First-principles data

formula & symmetry & case & method & remark & atomic volume [Å³/atom] & experiment \\
\hline
ordered Zr0.25Hf0.75C & #65 & - & optB88-vdW & - & 12.7 & - \\
WAl5 & #155 & +2.4% uniaxial deformation along [1-100] & EAM (force field) & doubtful: it relaxed to a cell whose proportions differ from the given one's by over 8% & 17.2 & - \\
B2 TiCu & #221 & - & optB86b-vdW & - & 14.3 & TiCu (P4/mmm): volume 14.08 Å³/atom (diffraction) \\
V4NiPd & #65 & -3% isotropic strain within the (001) plane & HSE & - & 12.6 & - \\
SrAg2P4 & I4/mmm & - & PET-MAD-S 1.6 (machine-learned potential) & - & 22.0 & - \\
ordered Hg0.25Zn0.5Cd0.25Te & #6 & - & PET-MAD-S 1.6 (machine-learned potential) & - & 31.7 & - \\
Pd4Au & #12 & - & GGA-PBEsol & doubtful: it relaxed to a cell whose proportions differ from the given one's by over 8% & 15.0 & - \\
Ba2CuAu & P63/mmc & +1.5% uniaxial strain along [1-100] & r²SCAN & - & 38.5 & - \\
TaNiSi4 & #166 & - & r2SCAN+rVV10 & - & 14.6 & - \\
SrTa2O6 & #123 & - & HSE & - & 13.6 & SrTa2O6 (Pnma): volume 13.12 Å³/atom (diffraction) \\
Rb2Cu2HfS4 & C222 & - & HSEsol & - & 23.7 & - \\
InGa2BAsP3 & Cm & - & GFN1-xTB (tight binding) & - & 20.7 & - \\
ordered AgAlSe0.5S1.5 & #5 & - & MACE-MPA-0 (machine-learned potential) & - & 22.7 & - \\
Ba2TlAlO5 & #74 & - & GGA-PBEsol & - & 15.8 & - \\
NbO2 & #160 & - & rVV10 & - & 12.6 & NbO2 (I41/a): volume 11.69 Å³/atom (diffraction) \\
WHfMoO6 & #149 & - & r²SCAN & - & 11.4 & - \\
Nb3V2 & #69 & - & PET-MAD-S 1.6 (machine-learned potential) & - & 16.4 & - \\
NbCr3 & Immm & - & GGA-PBEsol & - & 12.8 & - \\
NaSr2AgCl6 & #146 & - & GGA-PBEsol & - & 27.4 & - \\
Lu3ScS3O4 & #38 & - & r²SCAN & - & 15.4 & - \\
Hf2Ir & #139 & - & GGA-PBEsol & - & 18.2 & - \\
ScTlGeCl6 & P312 & - & PET-MAD-S 1.6 (machine-learned potential) & - & 30.8 & - \\
Na3Ba3P2Sb & #189 & - & r2SCAN+D4 & - & 30.2 & - \\
MgTe & R-3m & - & MACE-MPA-0+D3(BJ) (machine-learned potential) & - & 32.1 & MgTe (P63mc): volume 32.42 Å³/atom (diffraction) \\
Ag2Cu2TiTe4 & #121 & - & GGA-PBEsol & - & 25.5 & - \\
Zn3In2O6 & #160 & - & SevenNet-l3i5 (machine-learned potential) & - & 13.3 & - \\
Ga2At3 & I41/amd & - & HSE & - & 37.7 & - \\
LaRu2SiAs & #107 & +1% isotropic strain within the (001) plane & PET-MAD-S 1.6 (machine-learned potential) & - & 18.3 & - \\
InGaAlVAs4 & #6 & +2.4% uniaxial deformation along [100] & r²SCAN & - & 24.6 & - \\
Hf2SnSb3 & #115 & - & HSE & - & 23.6 & - \\
In3TeIS & #156 & - & rev-vdW-DF2 & - & 30.7 & - \\
NaScH4 & #63 & - & r²SCAN & - & 11.8 & - \\